{"compound": "monoclinic TaNb3B4", "space_group": "Cm", "method": "PBEsol", "DOS near EF (about ±0.4 eV) [states/eV per atom]": 0.237}
{"compound": "SrCa2Ga4", "space_group": "Immm", "system": "+3.6% biaxial strain in the (001) plane", "method": "PBEsol", "average volume per atom [A^3/atom]": 26.6}
{"compound": "tetragonal Fr2NbSeICl4", "space_group": "I4mm", "method": "r2SCAN", "theoretical band-gap energy [eV]": 1.36}
{"compound": "tetragonal BaTiSe3", "space_group": "P4mm", "method": "PBEsol", "DOS near EF (about ±0.2 eV) [states/eV per atom]": 0.281}
{"compound": "Sc3InBN5", "space_group": "Imm2", "method": "PET-OMAD-S (machine-learned potential)", "lowest zone-center optical phonon frequency (negative if imaginary) [1/cm]": -694.0}
{"compound": "monoclinic Rb2AcYSe4", "space_group": "P2/m", "method": "rMGGAC", "remark": "doubtful", "conduction-band effective mass [m₀]": 0.58}
{"compound": "trigonal Rh3Zn2Sb", "space_group": "P-3m1", "method": "PET-OMat-S (machine-learned potential)", "bulk modulus [GPa]": 160}
{"compound": "rock-salt ScS", "system": "uniaxially strained by -2.25% along [001]", "method": "optB86b-vdW", "DOS near EF (about ±0.2 eV) [states/eV per atom]": 0.515, "mean Fermi velocity ⟨vF⟩ [10⁵ m/s]": 7.348, "E_strained − E_unstrained [meV atom⁻¹]": 8.339, "uniaxial stress (tension positive) [GPa]": -6.821}
{"compound": "BaSrTa4O12", "space_group": "P2/m", "method": "HISS", "Debye temperature derived from elastic moduli [K]": 421.6}
{"compound": "orthorhombic ZrNi5", "space_group": "Cmmm", "system": "constrained to the TiNi5 lattice", "method": "r2SCAN", "remark": "without LO-TO splitting", "highest phonon wavenumber at q = 0 (without LO–TO splitting) [1/cm]": 306}
{"compound": "tetragonal Sn2CSi5", "space_group": "P-42m", "method": "SevenNet-0 (machine-learned potential)", "remark": "without LO-TO splitting", "highest phonon wavenumber at q = 0 (without LO–TO splitting) [1/cm]": 585}
{"compound": "tetragonal ZrNbW2Ge2", "space_group": "P4mm", "system": "constrained to the ZrNbV2Ge2 lattice", "method": "PBEsol", "DOS near EF (about ±0.2 eV) [states/eV per atom]": 0.483, "Drude plasma energy ħω_p averaged over directions [eV]": 4.632, "bare in-plane plasma frequency ωp,ab [eV]": 5.121, "Drude ħω_p (c-axis component) [eV]": 3.454, "direction-averaged resistivity scaling figure of merit (ρ0λ) [10⁻¹⁶ Ω m²]": 12.87, "basal-plane ρλ [10⁻¹⁶ Ω m²]": 11.09}
{"compound": "wurtzite CdS", "space_group": "P63mc", "system": "at 1.5 GPa", "experiment": "CdS (P63mc) at ambient pressure: volume = 25.12 Å³/atom (diffraction)", "method": "r2SCAN", "average volume per atom [A^3/atom]": 24.9}
{"compound": "K2MgGeO4", "space_group": "I-4", "method": "optPBE-vdW", "average volume per atom [A^3/atom]": 15.9}
{"compound": "MgCdSSe", "space_group": "P3m1", "system": "+3% biaxial strain in the (0001) plane, other dimensions held", "method": "PBEsol", "remark": "without LO-TO splitting", "highest phonon wavenumber at q = 0 (without LO–TO splitting) [1/cm]": 307}
{"compound": "tetragonal Cd3HgTl4Cl4", "space_group": "I-42m", "system": "(001) in-plane biaxial strain of +1.2%", "method": "PBEsol", "remark": "without LO-TO splitting", "highest phonon wavenumber at q = 0 (without LO–TO splitting) [1/cm]": 112}
{"compound": "tetragonal Rh2Pd3", "space_group": "I4/mmm", "method": "WC", "theoretical band-gap energy [eV]": 0.00}
{"compound": "tetragonal PtPdSi4", "space_group": "P4/mmm", "method": "OFR2", "average volume per atom [A^3/atom]": 15.9}
{"compound": "LaRh2B2O", "space_group": "I4/mmm", "method": "r2SCAN+D3(BJ)-ATM", "heat of formation [eV/atom]": -1.30}
{"compound": "Au4SnSb", "space_group": "C2/m", "method": "r2SCAN", "remark": "without LO-TO splitting", "highest phonon wavenumber at q = 0 (without LO–TO splitting) [1/cm]": 120}
{"compound": "monoclinic ZnC4H4Se2S2", "space_group": "C2", "method": "r2SCAN", "mean clamped-ion dielectric constant": 3.788, "mean long-wavelength refractive index": 1.946}
{"compound": "tetragonal Al4NPAs2", "space_group": "P-42m", "system": "(001) in-plane biaxial strain of +2%", "method": "PBEsol", "lowest zone-center optical phonon frequency (negative if imaginary) [1/cm]": 104.0}
{"compound": "orthorhombic WRh3Al4", "space_group": "Pmmm", "method": "SevenNet-l3i5 (machine-learned potential)", "G_VRH [GPa]": 61.61, "polycrystalline Young's modulus (Hill) [GPa]": 167.9, "Poisson's ratio νH in the Hill approximation": 0.363, "vL (polycrystal) [km s⁻¹]": 5.680, "transverse elastic wave velocity in the polycrystal [km s⁻¹]": 2.635, "Debye temperature derived from elastic moduli [K]": 366.2}
{"compound": "tetragonal Ta3Se2", "space_group": "I4/mmm", "method": "vdW-DF3-opt1", "DOS near EF (about ±0.4 eV) [states/eV per atom]": 0.530}
{"compound": "Ti3IrPdIn3", "space_group": "P-6", "method": "PBEsol", "bulk modulus [GPa]": 134}
{"compound": "orthorhombic In3AlAs3Sb", "space_group": "Pmm2", "system": "at 0.5 GPa", "method": "N12-SX", "theoretical band-gap energy [eV]": 0.63}
{"compound": "trigonal TaTi4VC3", "space_group": "P3m1", "method": "PBEsol", "net magnetization [μB/atom]": 0.04}
{"compound": "Al3InO4", "space_group": "Amm2", "method": "HSE06", "maximum zone-centre vibrational frequency of the computational cell [1/cm]": 726.4}
{"compound": "rhombohedral Na2PbCdCl6", "space_group": "R3", "system": "+1.5% strain along [1-100], no Poisson relaxation", "method": "PBEsol", "E_strained − E_unstrained [meV atom⁻¹]": 0.717, "uniaxial stress (tension positive) [GPa]": 0.580}
{"compound": "Mo2Ru2CN", "space_group": "Pm", "method": "LDA", "DOS near EF (about ±0.2 eV) [states/eV per atom]": 0.540}
{"compound": "orthorhombic Ga3AlBP5", "space_group": "Imm2", "method": "TASK", "hole effective mass mh* harmonically averaged over directions [m₀]": 0.277}
{"compound": "orthorhombic W6MoRh", "space_group": "Cmmm", "method": "PET-MAD-S 1.6 (machine-learned potential)", "bulk modulus [GPa]": 248}